DFT results

formula	symmetry	system	experiment	functional	computed bandgap energy [eV]
Zr4Se7S	Cm	-	-	DD-RSH-CAM	1.09
Ag5Mg	P-62m	-	-	HSEsol	0.00
MgTe	F-43m	under biaxial strain of +1.6% in the (001) plane	unstrained MgTe (F-43m): band gap = 3.6 eV	DSH	3.62
Ga3Al2P5	R3m	-	-	DD-r2SCANH	2.43
Pd2CaGeSi	I4mm	-	-	HSE12+SOC	0.00
NaLiCdO2	C2/m	-	-	HISS	3.18
NbTaZr	I4mm	cell parameters taken from TiTaNb	-	hybrid DFT (HSE06)	0.00
PbNa2GeSe4	Cm	under biaxial strain of +2.25% in the (010) plane	-	LC-ωPBE	6.68